Computed values

tetragonal SrHfO3 (space group I4/mcm), -1.6% biaxial strain in the (001) plane; GGA-PBE; calculated smallest direct gap 4.170 eV [expt.: SrHfO3 (Pnma): band gap = 6.1 eV (film, spectroscopic ellipsometry)]
orthorhombic ZrTiS3O (space group Amm2, No. 38); r²SCAN (remark: doubtful); density of states within about 0.2 eV of the Fermi level 0.057 states/eV per atom
trigonal CuLiCl2 (space group P3m1, No. 156); PET-OMat-S (machine-learned potential); energy of formation -1.25 eV per atom
HgZnSnSe2S2 (space group C2); HSE06@PBE; calculated band gap 1.75 eV
MgZnO2 (space group P3m1); r²SCAN; volume 11.8 Å³ per atom
Zn3SSe2 (space group P3m1); HSE06@PBE; calculated smallest direct gap 2.487 eV
GaAlAs2 (space group P3m1); PW91; volume 23.9 Å³ per atom
hexagonal HfN (hafnium nitride) (space group P63/mmc, No. 194), +3.6% strain applied along the [0001] axis; MACE-MPA-0 (machine-learned potential); volume 11.9 Å³ per atom [expt.: unstrained HfN (Fm-3m): volume = 11.53 Å³/atom (diffraction)]
hexagonal GaP (gallium phosphide) (space group P63/mmc, No. 194); GGA-PBE; density of states within about 0.2 eV of the Fermi level 0.383 states/eV per atom; energy relative to the R-3m structure 327.6 meV/atom
wurtzite boron nitride, +3% strain applied along the [0001] axis; r²SCAN; lowest optical phonon at the zone centre (negative if imaginary) 479.7 cm⁻¹; mean electronic relative permittivity 4.519 [expt.: unstrained BN (phase not stated): electronic permittivity = 4.5 (optical dielectric constant)]
NaAg7O4 (space group R-3m), on the lattice of CuAg7O4; mBJ; hole mass (harmonic mean over directions) 0.673 m_e
tetragonal In3Au (space group I4/mmm, No. 139); SevenNet-l3i5 (machine-learned potential); volume 24.5 Å³ per atom
cubic Sc2Ge2O7 (scandium pyrogermanate) (space group Fd-3m, No. 227), (111)-plane biaxial strain: +1.6%; rigid-ion Morse (force field); volume 10.6 Å³ per atom
ZnSnO2 (space group P4mm), at 2 GPa; rev-vdW-DF2; volume 15.9 Å³ per atom
hexagonal VMoSe4 (space group P-6m2, No. 187); r²SCAN (remark: doubtful: it includes the strain energy of another functional's geometry); energy of formation -0.80 eV per atom
trigonal Al2GaPAs2 (space group P3m1, No. 156), +0.5% strain applied along the [0001] axis; GFN1-xTB (tight binding); volume 22.2 Å³ per atom
ReSSe, two-dimensional structure, using the WSSe cell parameters; GGA-PBEsol (remark: without LO-TO splitting); top optical phonon 374 cm⁻¹
monoclinic W2ZnMgO8 (space group P2, No. 3), (001)-plane biaxial strain: +2%; GGA-PBEsol; calculated smallest direct gap 3.010 eV
HfZrNbN3 (space group P3m1); r²SCAN; energy of formation -1.66 eV per atom
NiSe, sheet, +2% biaxial strain in its plane; GGA-PBEsol; work function 4.57 eV
hexagonal CoIr (space group P63/mmc, No. 194), (0001)-plane biaxial strain: +2.4%; GGA-PBE (remark: not the ground state); volume 13.4 Å³ per atom
Hf2NbTiO8 (space group P-42m), -1.5% biaxial strain in the (001) plane; GGA-PBEsol (remark: doubtful: the cells may be in different spin or electronic states, so their differences needn't come from the stated change); volume 10.2 Å³ per atom
PdNiSi2 (space group P21/m), -0.75% biaxial strain in the (001) plane; PET-MAD-S 1.6 (machine-learned potential); volume 13.3 Å³ per atom
trigonal LaLuO3 (lanthanum lutetium oxide) (space group P3m1, No. 156), +1.5% biaxial strain parallel to (0001), zero out-of-plane strain; GGA-PBEsol; mean distance to the nearest neighbour 2.267 Å; shortest distance from Lu to its first shell of neighbours 2.110 Å; longest distance from Lu to its first shell of neighbours 2.211 Å
orthorhombic NaAsF4 (space group Cmcm, No. 63); HSE06@PBE; calculated smallest direct gap 6.092 eV
O3-type sodium chromium disulfide (space group R-3m, No. 166), (0001)-plane biaxial strain: -2%; GGA-PBE; largest spin moment on one atom 2.699 μB [expt.: unstrained NaCrS2 (R-3m): ordered moment = 2.48 μB (for Cr, powder neutron diffraction)]
tetragonal Al3CuCo (space group I4mm, No. 107), (001)-plane biaxial strain: +1%; GGA-PBEsol; volume 13.0 Å³ per atom
LuYAl2O6 (space group R32), +1% biaxial strain in the (10-10) plane; GGA-PBEsol (remark: doubtful: the cells may differ in a second way, such as a distortion that only some of them made, so their differences needn't come from the stated change); energy relative to the unstrained cell 1.203 meV/atom; mean in-plane stress, positive in tension 2.802 GPa
CuAu-I-type Ga2AsSb; PET-OMAD-S (machine-learned potential) (remark: without LO-TO splitting); top optical phonon 237 cm⁻¹
Cu (copper); EAM (force field); longitudinal speed of sound in a polycrystal 4.774 km/s; transverse speed of sound in a polycrystal 2.332 km/s; elastic Debye temperature 342.4 K [expt.: longitudinal speed of sound = 4759 m/s (fcc, bulk waves), transverse speed of sound = 2.26 km/s (293 K, isotropic solid), Debye temperature = 315 K (fcc)]
orthorhombic Cu4PtFeMn2 (space group Pmm2, No. 25); GGA-PBE (remark: doubtful: it includes the strain energy of another functional's geometry); energy of formation 0.01 eV per atom
orthorhombic AlNbO4 (aluminum niobate) (space group Cmmm, No. 65), +1% strain applied along the [001] axis; GGA-PBE; energy relative to the unstrained cell 1.225 meV/atom; uniaxial stress, positive in tension 3.790 GPa